Calculated properties

Calculations on MgMnFeO4 (Pmn21) with r2SCAN meta-GGA yield a maximum atom-resolved spin moment of 4.070 Bohr magnetons.
With PBEsol0, we obtain for In₄SbAs₃ (P3m1) (-1.6% biaxial strain in the (0001) plane) a computed bandgap of 0.75 eV.
With PBE+U, we obtain for tantalum niobium oxide (TaNbO₅) (I4mm) a computed lowest direct bandgap of 1.368 eV.
Calculations on nickel silicide (NiSi₂) (Fm3̄m) with rSCAN yield a V/N of 13.0 A^3/atom. In experiments on it, the volume is 13.17 Å³/atom (diffraction).
Calculations on Ga6Al2TeSe7 (P3m1) (+0.5% biaxial strain in the (10-10) plane) with PBE+D3(BJ) yield a V/N of 25.4 A^3/atom.
With optB88-vdW, we obtain for PtSiCSn (P3m1) (on the lattice of GeSiCSn) a density of electronic states g(E) within roughly 0.2 eV on either side of the Fermi level of 0.322 states/eV per atom.
With DFT (PBEsol), we obtain for hafnium zirconium carbide (Hf₅Zr₂C₇) (I4/mmm) a density of electronic states g(E) within roughly 0.4 eV on either side of the Fermi level of 0.151 states/eV per atom.
Calculations on In₄Ga₂P₅As (Pm) (+2% biaxial strain in the (100) plane) with DFT (PBE) yield a strain energy Es of 5.470 meV per atom and an average of the two in-plane principal stresses (tension taken as positive) of 1.752 GPa.
Calculations on a 2D sheet of iridium ruthenium chloride (IrRuCl₆) (+2% uniaxial strain along a shortest lattice vector, other dimensions held) with SevenNet-0 (machine-learned potential) yield a strain energy Es of 1.141 meV per atom and a 2D uniaxial stress σ (positive in tension) of 0.434 N/m.
Calculations on scandium yttrium aluminum nitride (Sc₂Y₂AlN₅) (I4mm) with DFT (PBEsol) (remark: doubtful: it includes the strain energy of another functional's geometry) yield a formation energy from the elements of -1.92 eV per atom.
With PET-OMat-S (machine-learned potential), we obtain for intermetallic CoAuAg₆In₄ (Cm) a bulk modulus B of 76 GPa.
With DFT (PBEsol), we obtain for cadmium manganese sulfide (CdMnS₂) (Cm) (-1.6% uniaxial strain along [010]) a distance from S to its farthest first-shell neighbor of 2.519 Å and a mean strain normal to the load axis of 0.591 %.
Calculations on zinc aluminum oxide (Zn₂Al₂O₅) (P6₃/mmc) (-3% biaxial strain in the (10-10) plane) with rigid-ion Morse (force field) yield a V/N of 9.9 A^3/atom.
With Stillinger-Weber (force field), we obtain for cadmium zinc sulfide (Cd₄ZnS₅) (Imm2) a bulk modulus B of 63 GPa.
With TPSS, we obtain for cadmium zinc sulfide (CdZn₂S₃) (P3m1) (-1.2% uniaxial strain along [1-100]) a hole effective mass mh* harmonically averaged over directions of 0.537 mₑ, a strain energy Es of 1.248 meV per atom and an applied uniaxial stress (σ > 0 for tension) of -0.815 GPa.
Calculations on fluorite-type CoSi₂ (-3% biaxial strain in the (001) plane) with DFT-LDA yield a density of electronic states g(E) within roughly 0.2 eV on either side of the Fermi level of 0.346 states/eV per atom and a mean Fermi velocity ⟨vF⟩ of 7.248 10⁵ m/s.
With DFT (PBEsol), we obtain for hexagonal FeNiGe (remark: not the ground state) a magnetization M of 0.69 μB per atom.
Calculations on In2AlGaP3As (Pmm2) with r2SCAN meta-GGA yield a V/N of 23.5 A^3/atom.
With PET-OMat-S (machine-learned potential), we obtain for barium manganese oxide (BaMnO₂) (R3̄m) a single-crystal elastic constant C11 of 115.8 GPa, a single-crystal elastic constant C12 of 97.88 GPa, a single-crystal elastic constant C13 of 58.48 GPa, a single-crystal elastic constant C33 of 179.9 GPa and a single-crystal elastic constant C44 of 37.66 GPa.
Calculations on a 2D sheet of BN (+2% biaxial strain in its plane) with PET-OMat-S (machine-learned potential) yield a strain energy Es of 22.55 meV per atom and a mean normal membrane stress (tension positive) of 6.332 N/m.
With DFT (PBE), we obtain for bismuth indium oxide (BiIn₃O₆) (R3) (+2.4% biaxial strain in the (11-20) plane, other dimensions held) a computed bandgap of 1.64 eV.
With PBE+D3(BJ), we obtain for VWN2Se2 (P4/mmm) (remark: doubtful: the average over energy may be far from the value at the Fermi level itself, and can even change the other way) a density of electronic states g(E) within roughly 0.2 eV on either side of the Fermi level of 0.636 states/eV per atom and a near-EF spin polarization of 21.83 %.
Calculations on NbSiC₂ (P3m1) with PET-MAD-S 1.6 (machine-learned potential) yield a formation energy from the elements of -0.07 eV per atom.
With HSE06@PBE, we obtain for indium bromide (InBr) (Cmcm) a computed lowest direct bandgap of 1.910 eV. Measurements on InBr (Cmcm) find a smallest direct gap of 2.33 eV (2 K, polarised reflection).